| compound | space group | system | method | remark | volume [Å³ per atom] | expt. |
|---|---|---|---|---|---|---|
| HfC₂ | P6/mmm | - | MACE-MPA-0 (machine-learned potential) | - | 9.2 | - |
| InGa2P3 | Imm2 | - | PET-OMAD-S (machine-learned potential) | - | 21.8 | - |
| RbAgO | I4/mmm | started as I-4 | PET-MAD-S 1.6 (machine-learned potential) | - | 24.3 | volume = 23.74 Å³/atom (diffraction) |
| Sn₂CSe₆ | C222 | - | r2SCAN | - | 33.8 | - |
| VAl | P4/mmm | - | PBE | - | 14.3 | - |
| PtPd₂NiSi₄ | Pm | - | MACE-MPA-0 (machine-learned potential) | - | 14.2 | - |
| Mo4S5Se3 | Cm | - | GFN1-xTB (tight binding) | doubtful: it relaxed to a cell whose proportions differ from the given one's by over 8% | 18.7 | - |
| AlBN₂ | Pmm2 | - | rev-vdW-DF2 | - | 10.8 | - |
| Ag₂CuSn | Pmm2 | -2% biaxial strain in the (001) plane | LDA | - | 16.0 | - |
| BaFeO₃ | Pm3̄m | - | r2SCAN | - | 12.2 | BaFeO3 (R3m): volume = 13.08 Å³/atom (293 K, diffraction) |
| ordered Sn₀.₁Si₀.₄Ge₀.₅ | R3m | +2% biaxial strain in the (0001) plane | GFN1-xTB (tight binding) | - | 24.7 | - |
| HgMg₂SeTe₂ | P3m1 | -1.2% biaxial strain in the (0001) plane | PBEsol | - | 30.9 | - |